Simulation summary

Q: What does GGA-PBEsol give for CrLaGe$_{3}$ (P6$_{3}$/mmc, #194) (-3% biaxial strain in the (10-10) plane)?
A: The magnetic moment is 0.23 μB/atom.
Measurements on unstrained CrLaGe3 (hexagonal, P63/mmc) find a saturation moment per atom of 0.24 μB (magnetization).

Task: estimate the MACE-MPA-0 (machine-learned potential) result for MnCrY$_{2}$O$_{6}$ (P$\bar{6}$m2, #187).
Answer: frequency of the lowest Γ-point optical mode (negative values denote imaginary frequencies) 73.05 cm^-1

Task: estimate the SevenNet-0 (machine-learned potential) result for WTiO$_{5}$ (Pmc2$_{1}$, #26).
Answer: bulk modulus B$_{0}$ 15 GPa

Task: estimate the GGA-PBE result for GaScO$_{3}$ (R32, #155) (+1% biaxial strain in the (0001) plane).
Answer: ΔE vs. the undeformed cell 2.276 meV per atom and mean in-plane stress (negative in compression) 3.519 GPa

Q: What does GGA-PBE give for GaAuHf (P$\bar{6}$m2, #187) (+3% biaxial strain in the (0001) plane)?
A: The calculated E$_{gap}$ is 0.00 eV.

Task: estimate the PBE+D3(BJ) result for ZrSe$_{2}$ (P$\bar{3}$m1, #164) (at 2 GPa) (remark: doubtful).
Answer: N(E) within ~0.2 eV of E$_{F}$ 0.103 states/eV per atom

Q: What does GGA-PBE give for AlInTe$_{3}$ (R$\bar{3}$, #148) (remark: doubtful)?
A: The N(E) within ~0.2 eV of E$_{F}$ is 0.021 states/eV per atom.

Task: estimate the GGA-PBE result for B2 NiAl (Pm-3m).
Answer: volume 12.1 Å³/atom
Experimentally, NiAl (Pm-3m) has a volume of 11.96 Å³/atom (diffraction).